Calculations on L12 TiPt$_{3}$ in Pm$\bar{3}$m (P = 8 GPa) with HISS+SOC yield a volume of 14.4 Å³ per atom. Measurements on TiPt3 (Pm-3m) at ambient pressure find a volume of 14.80 Å³/atom (diffraction).
Calculations on RbLiAg$_{2}$Te$_{2}$ in P$\bar{3}$m1 with WC yield a volume of 27.0 Å³ per atom.
With DFT-PBEsol, we obtain for SrGaScS4 in P4/nbm an elastic constant C33 of 118.8 GPa, an elastic constant C44 of 12.49 GPa, a Poisson's ratio (Hill average) of 0.292, a longitudinal speed of sound in a polycrystal of 4.289 km/s, a transverse speed of sound in a polycrystal of 2.323 km/s and an elastic Debye temperature of 268.2 K.
With DFT-PBEsol, we obtain for Ru$_{2}$Al$_{3}$ in I4/mmm a formation energy of -0.68 eV per atom.
Calculations on LiTiPdIn in F-43m with DFT-PBEsol (remark: doubtful) yield a mean electronic relative permittivity of 24.97, a mean lattice thermal conductivity at 300 K of 9.635 W/(m K), a mean lattice thermal conductivity at 300 K with a single isotope of each element of 9.869 W/(m K) and a long-wavelength refractive index (mean over directions) of 4.997.
With DFT-r2SCAN, we obtain for NaAgAl2S4 in I-4 a calculated smallest direct gap of 3.199 eV.
With DFT-r2SCAN, we obtain for CsTiO$_{6}$I in P312 a lattice constant a of 5.185 Å, a lattice constant c of 6.774 Å, a density of 4.249 g/cm³ and a mean distance to the nearest neighbour of 2.029 Å.
Calculations on TiPdNiAl in F-43m with DFT-PBEsol yield an elastic constant C44 of 78.00 GPa, a Drude plasma energy (mean over directions) of 4.058 eV, a resistivity times mean free path, ρλ (mean over directions) of 9.805 10⁻¹⁶ Ω m², a Poisson's ratio (Hill average) of 0.381, a longitudinal speed of sound in a polycrystal of 5.699 km/s and a transverse speed of sound in a polycrystal of 2.500 km/s.